First-principles data

- ordered Ta0.5Nb0.5W [F-43m]: GGA-PBEsol volume 16.4 Å³/atom
- GeSi3O8 [Fmm2], at 12 GPa: r²SCAN volume 16.8 Å³/atom
- Ga3SbAs2 [P3m1]: DFT-LDA volume 24.1 Å³/atom
- NbTa2Si6 [C222]: PET-OMat-S (machine-learned potential) volume 14.7 Å³/atom
- cubic strontium hafnate [Pm-3m]: DFT-LDA volume 13.4 Å³/atom
- WTiO5 [Pm], under biaxial strain of -2% in the (001) plane: r²SCAN volume 11.7 Å³/atom
- Ni2PtFe [P2/m], under biaxial strain of +0.75% in the (010) plane: EAM (force field) volume 11.8 Å³/atom
- CdSnO2 [P4/nmm]: rev-vdW-DF2 volume 16.4 Å³/atom
- TiO2(B) [C2/m], -1.5% uniaxial strain along [010]: GFN1-xTB (tight binding) volume 10.5 Å³/atom [observed: unstrained TiO2 (P42/mnm): volume = 10.41 Å³/atom (diffraction)]
- PbCuBaO4 [I4mm], under biaxial strain of +0.75% in the (100) plane: GGA-PBEsol volume 13.8 Å³/atom
- Sn2SiGe3 [Imm2], under biaxial strain of -1% in the (001) plane: PET-OMat-S (machine-learned potential) volume 26.9 Å³/atom
- NbLaBa2O6 [Fm-3m]: GGA-PBE volume 16.7 Å³/atom [observed: NbLaBa2O6 (C2/m): volume = 15.61 Å³/atom (300 K, diffraction)]
- Tl2Te5 [I4/m]: MACE-MPA-0 (machine-learned potential) volume 35.1 Å³/atom
- CSiO4 [F-43m]: MACE-MPA-0 (machine-learned potential) volume 13.5 Å³/atom
- PrAgH2 [P-3m1], pressurized to 1.5 GPa: GGA-PBEsol volume 17.7 Å³/atom
- ordered In0.5Ga0.5Te [R3m]: PBE+D3(BJ) volume 32.3 Å³/atom